Calculated properties

formula & symmetry & system & measured & functional & remark & result \\
\hline
La2FeAlO6 & P4/mmm & - & - & LDA+U & doubtful & magnetic moment 0.5 μB per atom \\
willemite-II Si3N4 & - & - & Si3N4 (amorphous): band gap = 5.0 eV (stoichiometric) & TASK & - & calculated band gap 5.7 eV \\
BP & P63/mmc & - & BP (F-43m): volume = 11.77 Å³/atom (diffraction) & rev-vdW-DF2 & - & volume 16 Å³ per atom \\
ordered AlP0.5As0.5 & P-4m2 & +4.5% shear strain between [001] and [110] & - & HSE06 & - & calculated band gap 2.0 eV \\
rock-salt ZrN & Fm-3m & +3% biaxial strain in the (001) plane & unstrained ZrN (NaCl type, Fm-3m): band gap = 0 eV (a metal, no gap) & r2SCAN & - & calculated band gap 0.0 eV \\
Li7AgO4 & P-43m & on the lattice of NaLi7O4 & - & PBE & - & hole mass (harmonic mean over directions) 1.822 m_e \\
Li4SiGeO6 & Cm & -1.2% uniaxial strain along [001] & - & PBEsol & - & lattice constant a 5.444 Å; lattice constant b 9.535 Å; lattice constant c 4.702 Å; density 3.055 g/cm³; mean distance to the nearest neighbour 1.757 Å; shortest distance from Si to its first shell of neighbours 1.608 Å \\
ZrRuSi & P-62m & - & a = 6.684, c = 3.672 Å & PBEsol & - & lattice constant a 6.643 Å; lattice constant c 3.665 Å; density 7.837 g/cm³; mean distance to the nearest neighbour 2.561 Å; shortest distance from Zr to its first shell of neighbours 2.712 Å; longest distance from Zr to its first shell of neighbours 3.019 Å \\
InSbS3 & C2/m & - & - & LDA & - & electron effective mass 0.32 electron masses \\
In4Ga2Se5S & - & nanosheet & - & PBE0@PBE & doubtful & electron affinity 3.6 eV \\
rocksalt ScN & Fm-3m & - & - & PBE & - & density of states within about 0.2 eV of the Fermi level 0.021 states/eV per atom; shear modulus (Hill average) 152.6 GPa; Young's modulus (Hill average) 363.1 GPa; elastic constant C11 373.2 GPa; elastic constant C12 105.8 GPa; elastic constant C44 166.7 GPa \\
cubic BaTiO3 & - & - & volume = 12.89 Å³/atom (diffraction) & r2SCAN & - & volume 13 Å³ per atom \\
CdCl2 & P63mc & - & - & PBE+D3(BJ) & - & static dielectric constant 7 \\
Fe & Im-3m & started as bcc & ordered moment = 2.2 μB (bcc, for Fe, 0 K, neutron diffraction) & TPSS & - & density of states within about 0.2 eV of the Fermi level 0.843 states/eV per atom; mean Fermi velocity 4.416 10⁵ m/s; spin polarisation near the Fermi level 47.91 %; largest spin moment on one atom 2.239 μB \\
CoSO4 & Cmcm & - & CoSO4 (Pnma): volume = 11.45 Å³/atom (diffraction) & PET-OMat-S (machine-learned potential) & - & volume 12 Å³ per atom \\
TiSiCSn & Pmn21 & - & - & MACE-MPA-0 (machine-learned potential) & doubtful: it relaxed to a cell whose proportions differ from the given one's by over 8% & formation energy 0.0 eV per atom \\